Calculated properties

When C15 HfCo₂ (+2% uniaxial strain along [001]) is calculated with PBE, the density is 11.93 g/cm³, the mean distance to the nearest neighbour is 2.564 Å, the shortest distance from Hf to its first shell of neighbours is 2.847 Å, the longest distance from Hf to its first shell of neighbours is 2.993 Å and the mean transverse strain is -0.612 %.
We ran PBE+D3(BJ) on CdSnO2 in P4mm (at 1 GPa) and found that its volume is 16 Å³ per atom.
We ran PW91 on a 2D slab of InSbTe₃ and found that its calculated band gap is 0.3 eV.
Experimentally, unstrained SrSi2 (I41/amd) has a volume of 22.63 Å³/atom (diffraction). When tetragonal SrSi₂ (+0.75% biaxial strain in the (001) plane) is calculated with PBEsol, the volume is 22 Å³ per atom.
When ordered W₀.₂₅Mo₀.₇₅S₂ in Imm2 (-1% uniaxial strain along [001]) is calculated with r²SCAN+D3(BJ), the longest distance from Mo to its first shell of neighbours is 2.402 Å and the mean transverse strain is 0.186 %.
We ran LAK on PdPt₅GeSi₅ in Pmm2 (remark: doubtful: it includes the strain energy of another functional's geometry) and found that its formation energy is -0.4 eV per atom.
When PtPd in Pm3̄m is calculated with SevenNet-l3i5 (machine-learned potential), the formation energy is 0.1 eV per atom.
When ordered In₀.₇₅Al₀.₂₅As₀.₂₅Sb₀.₇₅ in Pmm2 is calculated with PET-OMAD-S (machine-learned potential) (remark: without LO-TO splitting), the highest zone-center phonon is 310 cm⁻¹.
When A15 V3Si in Pm-3n (+1% biaxial strain in the (001) plane) is calculated with PBEsol, the density of states within about 0.2 eV of the Fermi level is 1.466 states/eV per atom.
Experiment gives Ba0.5Sr0.5TiO3 (alloy, Pm-3m) an optical gap of 3.05 eV (film, spin-coated at 5500 rpm on Si(100), annealed 850 C, reflectance Tauc plot). When ordered Ba₀.₅Sr₀.₅TiO₃ in Pmm2 (+2.4% uniaxial strain along [001], other dimensions held) is calculated with HSE06, the calculated band gap is 3.6 eV.
We ran MS2 on ordered Si₀.₅Ge₀.₅ in P3m1 and found that its volume is 21 Å³ per atom.
When Ca₂MnVO₆ in I4/mmm is calculated with r2SCAN, the magnetic moment is 0.0 μB per atom.
Experiment gives Te (P3121) a Young's modulus of 41 GPa and a longitudinal speed of sound of 2610 m/s. Experiment gives Te (P3221) a transverse speed of sound of 1.41 km/s (polycrystal, 98% dense, ultrasonic pulse-echo). Experiment gives Te (hexagonal, P3121) a Poisson's ratio of 0.33. Experiment gives Te (trigonal, P3121) a shear modulus of 16 GPa. We ran r²SCAN+rVV10 on Te in Pmma and found that its density of states within about 0.2 eV of the Fermi level is 0.517 states/eV per atom, its shear modulus (Hill average) is 7.89 GPa, its Young's modulus (Hill average) is 22.28 GPa, its Poisson's ratio (Hill average) is 0.412, its longitudinal speed of sound in a polycrystal is 2.830 km/s and its transverse speed of sound in a polycrystal is 1.095 km/s.
We ran HSE06 on a 2D slab of ReNbS₂Te₂ (+3.6% biaxial strain in its plane) and found that its calculated band gap is 0.8 eV.
We ran PBE on Cs₂RbF₃ in I4/mmm (+2.4% biaxial strain in the (110) plane) and found that its calculated smallest direct gap is 5.174 eV.
When Ru₂CoSn in Fm3̄m is calculated with MACE-MPA-0 (machine-learned potential), the volume is 15 Å³ per atom.
When Ti₃Sn₃N₈ in P6̄ is calculated with PBE (remark: without LO-TO splitting), the highest zone-center phonon is 793 cm⁻¹.
In experiments on AlP (F-43m) at ambient pressure, the smallest direct gap is 3.6 eV (298 K, at zone centre). When wurtzite AlP in P6₃mc (at 1.5 GPa) is calculated with PBE0@PBE, the calculated smallest direct gap is 3.947 eV.
When ordered In₀.₂₅Ga₀.₇₅Se₀.₇₅S₀.₂₅ in P3m1 is calculated with MACE-MPA-0+D3(BJ) (machine-learned potential), the volume is 25 Å³ per atom.
When C14 ZrOs₂ (+1.2% biaxial strain in the (0001) plane) is calculated with PET-MAD-S 1.6 (machine-learned potential), the energy relative to the unstrained cell is 6.720 meV/atom and the mean in-plane stress, positive in tension is 5.231 GPa.
We ran PBE on La₂Fe₉Co₃P₇ in P6̄ and found that its magnetic moment is 0.1 μB per atom.
When TaNbN2 in Pmm2 is calculated with PBEsol, the formation energy is -1.4 eV per atom.
When SrAg₂ZrSn₂ in R3m is calculated with MACE-MPA-0 (machine-learned potential), the volume is 26 Å³ per atom.
When ZrTa7C8 in P2/m is calculated with PET-OMAD-S (machine-learned potential), the volume is 11 Å³ per atom.